Calculated properties

Crystal, Space group, System, experiment, Theory, Remark, E_f [eV per atom]
monoclinic Al₂GaTi₂W, C2/m, -, -, DFT (LDA), doubtful: it includes the strain energy of another functional's geometry, -0.23
trigonal AgRh₂, P-3m1, -, -, RPA@r²SCAN, -, 0.17
orthorhombic RhTa, Pmma, -, -, RPA@r²SCAN, -, -0.46
Zr2C, P-3m1, -, -, DFT (LDA), doubtful: it includes the strain energy of another functional's geometry, -0.66
TiNbW2C3, Cm, 1 + 1 superlattice, -, DFT-PBEsol, -, -0.50
IrGe, Pnma, -, formation enthalpy = -66.2 kJ/mol (by direct synthesis calorimetry), DFT-PBEsol, -, -0.33
RhCo4, I4/m, -, -, DFT-r2SCAN, doubtful: it includes the strain energy of another functional's geometry, 0.00
cubic Fe₂MnSi, Fm-3m, -, -, WC, -, -0.38
monoclinic Cd₃Mg₃SSeTe₄, Cm, superlattice with 2/2 periodicity, -, DFT-PBEsol, -, -0.71
triclinic BaO₄Sr, P-1, superlattice with 2/2 periodicity, -, AM05, -, -2.00
rhombohedral FeMoTi₃V₃, R-3, superlattice with 2/2 periodicity, -, DFT (LDA), doubtful: it includes the strain energy of another functional's geometry, -0.03
orthorhombic BeCu₂S₄Si, Amm2, -, -, AM05, doubtful: it includes the strain energy of another functional's geometry, -0.51
PSe₂Ti₂, -, two-dimensional crystal, -, rVV10, -, -1.03
In2Ag3Au3Sb2, Pmm2, 1 + 1 superlattice, -, TM, doubtful: it includes the strain energy of another functional's geometry, -0.01
hexagonal lutetium oxide, -, -, "Lu2O3 (cubic, Ia-3): formation enthalpy = -3.8932 eV/atom (298 K)", MACE-MPA-0 (machine-learned potential), -, -3.77
AuNiO2, R-3m, -, -, optB88-vdW, doubtful: it includes the strain energy of another functional's geometry, -0.75